- Sn2WZrSe6S2 [No. 12]: AM05 mean density of states in a window of roughly ±0.4 eV centred on E_F 0.467 states/eV per atom
- IrSr2H5 [No. 107], under uniaxial strain of +1.2% in the [001] direction: r²SCAN total energy per atom referenced to zero strain 0.536 meV per atom, uniaxial stress σ (positive in tension) 1.031 GPa
- β-Sn [I41/amd], -2% biaxial strain in the (110) plane: LDA wavenumber of the lowest-lying optical phonon at the Brillouin zone centre (negative if imaginary) 44.35 cm-1
- AcCsSeTe [No. 160], under uniaxial strain of -0.8% in the [0001] direction: GGA-PBEsol (remark: without LO-TO splitting) top zone-centre optical mode 129 cm-1
- InPd6Zr [No. 123]: HSE mean density of states in a window of roughly ±0.2 eV centred on E_F 0.162 states/eV per atom
- SiGe [P3m1]: GGA-PBEsol volume 21.2 Å^3/atom
- CrVO4-type gallium phosphate: PET-OMAD-S (machine-learned potential) incompressibility 109 GPa
- SrCaPI [R3m]: PET-OMAD-S (machine-learned potential) (remark: without LO-TO splitting) top zone-centre optical mode 237 cm-1
- Cl3F [No. 36], at 8 GPa: HSE06+D3 (remark: without LO-TO splitting) top zone-centre optical mode 595 cm-1
- MgZn3Se4 [Pm]: r²SCAN+D3(BJ)-ATM wavenumber of the lowest-lying optical phonon at the Brillouin zone centre (negative if imaginary) 51.79 cm-1, mean electronic dielectric constant ε_∞ 5.729, directionally averaged long-wavelength refractive index 2.393
- Be2CdS2Se [Cmc21]: GGA-PBEsol static relative permittivity 9.5
- K2NiF4-type Ca2SiO4 [I4/mmm]: M06-SX volume 10.7 Å^3/atom; vs experiment: Ca2SiO4 (P21/c): volume = 12.37 Å³/atom (diffraction)